Simulation summary

* Ni2SiO4 (space group Fd-3m), +1.6% biaxial strain in the (110) plane: DFT-HSE06 (remark: without LO-TO splitting) top zone-centre optical mode 830 cm^-1; vs experimental value: unstrained Ni2SiO4 (spinel, Fd-3m): highest zone-centre phonon 849 cm⁻¹ (Raman)